| compound | symmetry | functional | result | experimental value |
|---|---|---|---|---|
| bilayer Ruddlesden–Popper Sr$_{3}$Ir$_{2}$O$_{7}$ | C2/c | r²SCAN | B$_{0}$ 154 GPa | Sr3Ir2O7 (I4/mmm): bulk modulus = 157 GPa (298 K, synchrotron powder XRD in diamond anvil cell) |
| Rb$_{31}$BaLaTi$_{7}$O$_{32}$ | P1 | r2SCANh | ΔH$_{f}$ -2.21 eV/atom | - |